Computed values

formula  space group  method  remark  result  experiment
La2Fe5Ni12  P63/mmc  r2SCAN meta-GGA  -  energy of formation -0.13 eV per atom  -
Mn(NH3)Se  P21/m  r²SCAN+rVV10  -  volume 14.7 Å³ per atom  -
monoclinic ordered CrAs0.5P1.5  Pm  r2SCAN meta-GGA  -  net moment 0.00 μB per atom  -
triclinic KAg(IO3)2  P-1  r2SCAN meta-GGA  -  energy of formation -0.60 eV per atom  -
rhombohedral Cs2Tl5Br7  R-3m  r²SCAN+rVV10  -  density 6.59 g/cm³; energy above competing phases 12 meV/atom; cohesive energy 2.95 eV/atom  -
tetragonal KAuSe2  P4/mbm  DFT (PBE)  -  net moment 0.00 μB per atom  -
orthorhombic ordered Hg0.8Cd0.2O  Ama2  r²SCAN+rVV10  -  net moment 0.00 μB per atom  -
cubic Cr2S  Fm-3m  r2SCAN meta-GGA  -  density 4.75 g/cm³; energy above competing phases 365 meV/atom; cohesive energy 3.54 eV/atom; states at Fermi level 0.11 per eV per atom  -
trigonal LiCuRh2Te4  P-3m1  r2SCAN meta-GGA  -  volume 21.1 Å³ per atom  -
tetragonal Fe2RhAu2  I4/mmm  r2SCAN meta-GGA  -  energy of formation -0.01 eV per atom  -
orthorhombic YCrS3  Pnma  r²SCAN+rVV10  the magnetic order is undecided  net moment 0.00 μB per atom  -
Y3AlO6  Cmc21  r2SCAN meta-GGA  -  calculated band gap 5.10 eV  -
orthorhombic Sc2TiNi3Si3  Amm2  DFT (PBE)  -  net moment 0.00 μB per atom  -
orthorhombic CuMnTeI  I212121  HSE06 hybrid DFT  -  calculated band gap 2.57 eV  -
monoclinic NaAsSeS  Pm  rev-vdW-DF2  -  energy of formation -0.61 eV per atom  -
monoclinic CuC4N3  C2/m  r²SCAN+rVV10  -  density 2.41 g/cm³; energy above competing phases 518 meV/atom; cohesive energy 5.67 eV/atom  -
Na2WTcO6  P2/c  r²SCAN+U  -  calculated least direct gap 1.33 eV  -
GeOS  Pmc21  r²SCAN+D4  -  energy of formation -1.07 eV per atom  -
tetragonal Mn4SiO6  I-4  r²SCAN+U  -  volume 12.6 Å³ per atom  -
TaV4N5  P-6m2  r2SCAN meta-GGA  -  net moment 0.00 μB per atom  -
tetragonal KGd4N4F  I4/m  r2SCAN meta-GGA  -  largest atomic moment 6.88 μB; magnetisation 2.02 T; lead of parallel spins over the best other order 2 meV per magnetic atom  -
orthorhombic Na3NiO4  Pmn21  r²SCAN+U  -  volume 12.8 Å³ per atom  -
tetragonal MnCrAsO6  P42nm  PBE+U  -  density 5.24 g/cm³  -
EuMg3SiN4  I41/a  r2SCAN meta-GGA  -  shear modulus 78 GPa; Young's modulus 195 GPa  -
β-K2Te2  -  r²SCAN+rVV10  -  calculated least direct gap 0.94 eV  -
Na2PtH4  I4/mmm  an optimally tuned hybrid (PBE-based, with a spin-orbit correction)  -  calculated excess of the least direct gap over the band gap, by the optimally tuned hybrid 0.00 eV  -
orthorhombic LaCd2O2(AsO4)  Cmc21  r2SCAN meta-GGA  -  energy of formation -1.99 eV per atom  -
rhombohedral Ba3Lu4O9  R3  DD-r²SCANH with spin-orbit coupling  -  calculated band gap 6.11 eV  band gap = 5.64 eV (powder, diffuse reflectance)
cubic Mg4Sb2Te  Fd-3m  DFT (PBE)  -  density 3.52 g/cm³; cohesive energy 2.42 eV/atom  -
double perovskite Ba2InSbO6  -  r²SCAN+rVV10  -  density 7.15 g/cm³; energy above competing phases -90 meV/atom; cohesive energy 5.19 eV/atom  Ba2InSbO6 (tetragonal): density = 7.33 g/cm³
NaUN2  C2/c  r2SCAN meta-GGA  -  net moment 0.00 μB per atom  -
LaMn2Ge2  I4/mmm  r²SCAN+rVV10  -  net moment 0.00 μB per atom  net moment = 0.624 μB/atom (roughly, the net moment of a noncollinear order, at 10 K, by SQUID magnetometry, on a single crystal)